Crystal, Space group, System, measured, Theory, Remark, Theoretical bandgap energy [eV]
NaCl-type uranium monoantimonide, -, "(001) face, 12.2 Å film", "bulk USb (NaCl type, Fm-3m): band gap 0 eV (metallic, no gap)", GGA-PBEsol, -, 0.00
MgZnS2, Pnma, -, -, HISS, -, 4.24
Ba2PdGa2, C2/m, "(001) surface, 10.6 Å film", -, HSE, -, 0.00
Sr5S4Se, C2/m, "(100) face, 18.4 Å film", -, HSEsol, -, 1.72
SrRh2Zn2, I4/mmm, "(100) face, 10.6 Å film", -, r²SCAN, -, 0.00
Ta3In, Pm-3n, -, -, HSE, -, 0.00
TaW4Mo4, I4/mmm, -, -, HSE12s, -, 0.00
MnAsSe, -, "(001) film, about 8 Å thick (on the ordered crystal's own axes), with P for the outermost As", -, HSE, -, 0.00
H2V2O5, C2/m, "(100) face, 11.9 Å film", "H2V2O5 (C2/m): optical gap 1.2 eV (nanostructure, absorption onset from reflectance)", r2SCAN+D3(BJ), -, 0.00
TiMnO4, P2/c, -, -, PBEsol+DMFT, not the ground state, 1.99
PbCd2Se3, C2/c, "(010) face, 18.5 Å film", -, r²SCAN, -, 0.73
Ru6CuRhAl16, C2/m, -, -, MS-PBEl, -, 0.00
Ta5Mo, C2/m, "(100) face, 14.7 Å film", -, HSE12, -, 0.00
YIr2P2, P4/nmm, "(100) face, 6.1 Å film", -, GGA-PBEsol, -, 0.00
tungsten diarsenide, Cmc21, "(010) face, 17.6 Å film", -, LDA, -, 0.00
cadmium monosulfide, R3m, -, "CdS (phase not stated): band gap 2.43 eV (298 K, direct, bulk value)", HSE, -, 2.13